When unstrained CdO (Fm-3m) is measured, the volume is 12.95 Å³/atom (diffraction).
Q: What does r²SCAN give for wurtzite cadmium oxide [#186] (ε_[11̄00] = +2%, uniaxial)?
A: The volume per atom is 16.4 Å^3/atom.

Q: What does HSE06+BSE give for monoclinic PbBiO₂F [#11] (ε_[001] = +0.75%, uniaxial)?
A: The BSE refractive index at 589 nm is 2.420.

Q: What does GGA-PBEsol give for tetragonal ZnTaNO₂ [#140]?
A: The heat of formation is -1.41 eV/atom.

Q: What does HSE give for In2PSb [I-42d]?
A: The calculated E_gap is 0.71 eV.

Q: What does TASK give for tetragonal Na₂CdSnSe₄ [#82]?
A: The average electron effective mass is 0.54 m_0.

Q: What does HSE give for otavite (CdCO3) [R-3c] (at 4.5 GPa)?
A: The calculated E_gap is 4.68 eV.

Q: What does HSE12s give for monoclinic CaZnP [#12] (under uniaxial strain of +3% in the [010] direction, other dimensions fixed)?
A: The calculated E_gap is 1.08 eV.

Q: What does GGA-PBEsol give for orthorhombic Ta₄CuAu₂ [#65]?
A: The K0 is 217 GPa.

Task: estimate the HSE06+D3(BJ) result for trigonal Sn₃S₅Se [#157].
Answer: calculated E_gap 2.02 eV

Q: What does GGA-PBEsol give for rhombohedral Rb₂BaSnI₆ [#146]?
A: The c44 is 5.27 GPa, the maximum zone-centre vibrational frequency of the computational cell is 106.2 1/cm, the Poisson's ratio (Voigt–Reuss–Hill average) is 0.379, the polycrystalline longitudinal sound velocity is 2.169 km s⁻¹, the vt (polycrystal) is 0.959 km s⁻¹ and the ΘD (elastic) is 88.11 K.

Task: estimate the r²SCAN+D3(BJ) result for tetragonal NaLaHfO₄ [#129].
Answer: min. optical phonon freq. at Γ (imag. as negative) -67.26 1/cm, direction-averaged optical dielectric constant 3.711, n_avg (long-wavelength limit, mean over directions) 1.927 and linear birefringence (e-ray index minus o-ray index) -0.037

Q: What does GFN1-xTB (tight binding) give for In2Al2P3As [R3m] (-1.5% biaxial strain in the (0001) plane) (remark: without LO-TO splitting)?
A: The maximum zone-center phonon frequency (no LO-TO splitting) is 393 1/cm.

Task: estimate the DFT-LDA result for rhombohedral Co₃Si₂ [#166].
Answer: calculated E_gap 0.00 eV

Q: What does LDA (VWN) give for monoclinic SnTiSe₂Te₂ [#10]?
A: The electronic density of states near the Fermi level (within about 0.2 eV) is 0.454 states/eV per atom.

Q: What does GGA-PBEsol give for LaBiInS4Cl [Cm]?
A: The vt (polycrystal) is 2.261 km s⁻¹ and the ΘD (elastic) is 263.4 K.

Task: estimate the r²SCAN+D4+SOC result for orthorhombic ordered Cd₀.₄Zn₀.₆Se₀.₈Te₀.₂ [#44].
Answer: calculated E_gap 0.92 eV